DFT results

Q: What does rev-vdW-DF2 give for monoclinic O₃PbSe (P2₁/m)?
A: The volume per atom is 15.9 A^3/atom.
In the lab, it shows a volume of 15.93 Å³/atom (diffraction).